crystal	symmetry	system	method	remark	result	observed
orthorhombic Mo1 W1	Pmm2	ε_[010] = -1.2%, uniaxial	DFT (PBEsol)	-	lattice parameter a 4.468 Å; lattice constant b 4.392 Å; lattice constant c 6.296 Å; density 15.04 g/cm³; ⟨dNN⟩ 2.701 Å; shortest center-to-vertex distance in the W coordination polyhedron 2.699 Å	-
orthorhombic Cr1 H2 Sc1	Pmmm	ε_[001] = +2%, uniaxial	MACE-MPA-0 (machine-learned potential)	without LO-TO splitting	top zone-centre optical mode 1337 1/cm	-
indium(II) sulfide	-	ultrathin sheet	PBE+D3(BJ)+SOC	without LO-TO splitting	top zone-centre optical mode 286 1/cm	-
orthorhombic Ge1 Se2 Sn1	Pmc2₁	-	DFT-LDA	doubtful: it includes the strain energy of another functional's geometry	ΔHf -0.3 eV per atom	-
WMoTe4	Pm	-1% biaxial strain in the (001) plane	rev-vdW-DF2	-	D(E) averaged from about 0.4 eV below to about 0.4 eV above EF 0.301 states/eV per atom	-
delta-hafnium(III) nitride	-	-	PET-OMat-S (machine-learned potential)	without LO-TO splitting	top zone-centre optical mode 475 1/cm	-
tetragonal La2 O6 W1	I4̄2m	-	PET-OMAD-S (machine-learned potential)	without LO-TO splitting	top zone-centre optical mode 943 1/cm	-
wurtzite ZnO	P63mc	-	SevenNet-l3i5+D3(BJ) (machine-learned potential)	-	elastic-constant Debye temperature TD 377.9 K	Debye temperature 416 K (wurtzite, extrapolated to 0 K)
CsNC	Amm2	-	r2SCAN+D4	-	computed electronic band gap 4.6 eV	-
Mo2S3Se	-	sheet	PBE0@PBE	-	computed minimum vertical band gap 2.893 eV	-
Ag3Sn	Pm-3m	-	WC	-	volume per atom 18 Å³/atom	Ag3Sn (Pmmn): volume 18.49 Å³/atom (diffraction)
trigonal Al2 Cd1 Cu1	P3̄m1	-	PET-MAD-S 1.6 (machine-learned potential)	-	stiffness matrix element C44 13.50 GPa; polycrystalline Poisson's ratio ν (Hill average) 0.320; longitudinal sound velocity vl (polycrystalline) 4.627 km s⁻¹; polycrystalline transverse sound velocity 2.379 km s⁻¹; elastic-constant Debye temperature TD 299.2 K	-
hexagonal S1 Se1 Zn2	P6₃mc	-	Stillinger-Weber (force field)	-	lowest zone-center optical phonon frequency (negative if imaginary) 60.67 1/cm	-
tetragonal Ga3 P1 Sb2	I4/mmm	-	AM05	-	D(E) averaged from about 0.2 eV below to about 0.2 eV above EF 0.479 states/eV per atom	-
cubic Nb1 Re1	Pm3̄m	4 GPa	PET-OMat-S (machine-learned potential)	-	isotropic shear modulus μ (Hill approximation) 131.5 GPa; isotropic Young's modulus in the Voigt–Reuss–Hill (VRH) scheme 340.5 GPa; stiffness matrix element C11 478.4 GPa; stiffness matrix element C12 176.2 GPa; stiffness matrix element C44 119.8 GPa; polycrystalline Poisson's ratio ν (Hill average) 0.295	-
monoclinic Mo1 O4 Ta1	P2₁/c	-	DFT (PBE)	-	maximum local spin moment 2.362 μ_B	-
cubic As4 Si3	Fd3̄m	-	DFT (PBEsol)	-	ΔHf 0.1 eV per atom	-
orthorhombic O4 Ru1 W1	Pmmm	-	DFT (PBE)	-	density 8.709 g/cm³; ⟨dNN⟩ 1.970 Å; lattice parameter a 2.814 Å; lattice constant b 6.876 Å; lattice constant c 6.877 Å; ⟨d⟩ from the Ru site to its 6 NNs 2.028 Å	-
triclinic H2 O3 Te1	P1	10 GPa	AM05	-	direction-averaged hole mass mh (harmonic mean) 1.700 m₀	-
trigonal B5 Ga1 N5 P1	P3m1	-	r2SCAN+D3(BJ)	-	D(E) averaged from about 0.4 eV below to about 0.4 eV above EF 0.129 states/eV per atom	-
tetragonal In1 N2 Sc1	P4/mmm	ε_[110] = -3%, uniaxial	DFT (r2SCAN)	-	volume per atom 12 Å³/atom	-
anatase-type tin(IV) oxide	I4₁/amd	(001) in-plane biaxial strain of -1.2%	DFT (r2SCAN)	-	electron band mass 0.24 m₀	unstrained SnO2 (P42/mnm): electron mass 0.3 m_e (density-of-states)
B1 lead sulphide	-	(001) in-plane biaxial strain of -0.5%	PET-OMat-S (machine-learned potential)	-	volume per atom 27 Å³/atom	unstrained PbS (Fm-3m): volume 26.06 Å³/atom (250 K, diffraction)
cubic Ba1 O6 Sr1 Ti2	Fm3̄m	-	DFT (PBE)	doubtful: it includes the strain energy of another functional's geometry	ΔHf -3.1 eV per atom	-
trigonal Al1 In3 N6 Sc2	P31m	-	PET-OMat-S (machine-learned potential)	-	ΔHf -0.8 eV per atom	-
monoclinic Al3 In3 Ni4	P2/m	ε_[100] = +2.4%, uniaxial	DFT (PBEsol)	-	D(E) averaged from about 0.2 eV below to about 0.2 eV above EF 0.309 states/eV per atom	-
BaTiS3	P63/mmc	-	r2SCAN+D3(BJ)-ATM	doubtful: it includes the strain energy of another functional's geometry	ΔHf -2.0 eV per atom	-
monoclinic O3 Pb1 Sn2	P2₁/m	-	MS2	doubtful: it includes the strain energy of another functional's geometry	ΔHf -1.2 eV per atom	-
hexagonal As1 Cs2 Se1 Y1	P6̄m2	ε_[112̄0] = +1.6%, uniaxial	DFT (PBEsol)	-	average lateral strain -0.839 %	-
tetragonal Ge1 Si3	P4̄m2	-	DFT (PBE)	-	compression modulus 79 GPa	-
Bi1 Sb1 Se3	-	ultrathin sheet, ε_biax = +4% in plane	PBE+D3(BJ)	doubtful	VBM depth below vacuum 5.8 eV	-
ZrSnS2Se2	P-3m1	-	PBE+D3(BJ)	-	volume per atom 23 Å³/atom	-